Computed values

Compound	Space group	System	Theory	Remark	Result	measured
TiCoPdGa	I-4m2	Ge substituting for Ga, 1 in 8	r2SCAN meta-GGA	-	DOS near E<sub>F</sub> (about ±0.4 eV) 0.651 states/eV per atom	-
Ru<sub>3</sub>Ge<sub>7</sub>	Im-3m	neutral vacancy on the Ge sublattice (7-fold site), germanium-rich, 40 atoms/cell	GGA-PBEsol	-	formation energy 2.38 eV	-
Ti<sub>10</sub>PdSb<sub>5</sub>	C2	neutral C interstitial, periodic cell with 32 atoms	DFT-LDA	-	DOS near E<sub>F</sub> (about ±0.4 eV) 0.959 states/eV per atom	-
ScIrGa (10-10) surface	P-62m	6.1 Å thick	vdW-DF-C09	doubtful: it includes the strain energy of another functional's geometry	surface energy γ 2.02 J m-2	-
Ag<sub>2</sub>Cu<sub>2</sub>Al<sub>3</sub>	R3m	Pd substitutional on Cu (next to 6 Al and 6 Cu), on 1 of 8 sublattice sites	HSE06 hybrid DFT	-	DOS near E<sub>F</sub> (about ±0.4 eV) 0.237 states/eV per atom	-
Sc2IrCo	P4/mmm	-	r2SCAN meta-GGA	-	a-axis length 4.519 Å; cell length c 3.166 Å	-
Sn2Si3	Cm	neutral Sn vacancy (site 1 of 4), 30-atom cell, Si-rich	GGA-PBEsol	doubtful: a label or description may not fit the structure that was computed	formation energy 1.16 eV	-
Sn<sub>2</sub>Si<sub>7</sub>C (11-20) surface	R3m	7.7 Å thick	PET-OMAD-S (machine-learned potential)	-	surface energy γ 1.21 J m-2	-
ordered Ba<sub>0.5</sub>Ca<sub>0.5</sub>Al<sub>2</sub>Se<sub>2</sub>Te<sub>2</sub>	C222	-	HSE06 hybrid DFT	-	volume 30.9 Å3/atom	-
Sc<sub>4</sub>SnC<sub>2</sub>Se	P-6m2	neutral vacancy on the Sc sublattice (site 2 of 2), 32-atom supercell, referenced to the pure elements	DFT-LDA	doubtful: it includes the strain energy of another functional's geometry	formation energy 5.98 eV	-
CoAgAl2	I-4m2	(100) surface, 9.1 Å film	PET-OMat-S (machine-learned potential)	-	surface energy γ 1.44 J m-2	-
La<sub>2</sub>YSb<sub>2</sub> (100) surface	P4/mbm	12.5 Å thick	optPBE-vdW	-	DOS near E<sub>F</sub> (about ±0.2 eV) 1.271 states/eV per atom	-
SnS<sub>2</sub>	R-3m	Cr substitutional on Sn (site 1 of 2), on 1 of 12 sublattice sites	r2SCAN meta-GGA	-	net spin magnetic moment per cell 2 μB; largest single-site spin moment (m<sub>max</sub>) 2.859 μB	-
ZrNbRu<sub>2</sub>	P4/mmm	Mo substitutional on Zr, on 1 of 8 sublattice sites	BEEF-vdW	-	DOS near E<sub>F</sub> (about ±0.4 eV) 0.672 states/eV per atom	-
Ti<sub>2</sub>NbSn	P4/mmm	Mo substitutional on Ti, on 1 of 16 sublattice sites	r2SCAN meta-GGA	-	substitution energy E<sub>sub</sub> 0.51 eV	-
PtNi<sub>3</sub>GeSi<sub>3</sub>	R3	Pd substitutional on Pt, on 1 of 4 sublattice sites	DFT-LDA	doubtful: it includes the strain energy of another functional's geometry	substitution energy E<sub>sub</sub> -0.01 eV	-
LaCoIr	Imma	-	HSE06 hybrid DFT	-	heat of formation -0.18 eV per atom	-
HgZn<sub>5</sub>Se<sub>3</sub>Te<sub>3</sub>	Cm	I substitutional on Te (site 2 of 3), on 1 of 9 sublattice sites	SevenNet-l3i5 (machine-learned potential)	-	substitution energy E<sub>sub</sub> -0.18 eV	-
Ta5VPt2	P-4m2	-	GGA-PBEsol	-	DOS near E<sub>F</sub> (about ±0.4 eV) 1.032 states/eV per atom; spin polarization P close to the Fermi level 5.19 %; largest single-site spin moment (m<sub>max</sub>) 0.488 μB	-
Sr<sub>3</sub>Au<sub>2</sub>Sn	P4/mmm	-	GGA-PBEsol	-	DOS near E<sub>F</sub> (about ±0.2 eV) 0.529 states/eV per atom; Hill-averaged shear modulus G<sub>H</sub> 22.39 GPa; Young's modulus E in the Hill approximation 57.14 GPa; single-crystal elastic constant C11 71.20 GPa; single-crystal elastic constant C12 24.57 GPa; single-crystal elastic constant C13 31.93 GPa	-
YInSe<sub>2</sub>S	Cm	-	optB88-vdW	-	m<sub>h</sub>* (harmonic average over directions) 0.543 m_e	-
Cd3ZnO4	Pmn21	Au substituting for Zn, 1 in 4	HSE06 hybrid DFT	-	computed largest E<sub>g</sub> near the Fermi energy 0.780 eV; computed HOMO-LUMO gap 0.780 eV; net spin magnetic moment per cell 1 μB; largest single-site spin moment (m<sub>max</sub>) 0.352 μB	undoped Cd3ZnO4 (alloy, Fm-3m): optical gap = 2.8 eV
Li<sub>2</sub>TlBiCl<sub>6</sub>	R-3	-	HSE06 hybrid DFT	-	computed largest E<sub>g</sub> near the Fermi energy 4.255 eV; computed HOMO-LUMO gap 4.255 eV	-
Sr<sub>2</sub>Ir<sub>2</sub>GaGe	P4mm	-	DFT-LDA	-	DOS near E<sub>F</sub> (about ±0.4 eV) 0.481 states/eV per atom	-
Pt<sub>5</sub>CdP	P4/mmm	neutral Cd on the P site, periodic cell with 28 atoms	r2SCAN meta-GGA	-	mean outward relaxation of the nearest neighbours around the defect 0.154 Å; largest host-atom relaxation distance 0.156 Å	-
YS<sub>2</sub> (010) surface	C2/m	6.4 Å thick	HSE06 hybrid DFT	-	average nearest-neighbour interatomic distance 2.473 Å; slab thickness between the outermost nuclei 4.489 Å; minimum distance between any two atoms 2.051 Å	-
MnCuGa	-	film, in (11-20) orientation,, roughly 8 Å in thickness, outermost Cu sites occupied by Li	HSE06 hybrid DFT	-	net magnetic moment μ 1.30 μ_B/atom	-
BaAu<sub>2</sub>Ga<sub>2</sub>	P4/nmm	Al substitutional on Ga (4-fold site), on 1 of 16 sublattice sites	r2SCAN meta-GGA	-	a-axis length 4.678 Å; cell length c 10.43 Å; ⟨d⟩ from the doped site to its 4 NNs 2.638 Å; atomic volume change ΔΩ/Ω<sub>0</sub> -0.042 %	-
YLuCu4O8	I-4	-	r2SCAN meta-GGA	-	heat of formation -1.93 eV per atom	-
Ba2Pt3PdGa4	C222	Ge substituting for Ga (site 3 of 3), 1 in 12	GGA-PBEsol	-	DOS near E<sub>F</sub> (about ±0.4 eV) 0.545 states/eV per atom	-
Ga<sub>3</sub>BN<sub>2</sub>As<sub>2</sub>	P1	-	PET-OMat-S (machine-learned potential)	-	volume 15.1 Å3/atom	-
CdZn<sub>2</sub>S<sub>2</sub>Se (10-10) surface	P6<sub>3</sub>mc	10.3 Å thick	HSEsol	-	computed VBM–CBM gap 2.57 eV	-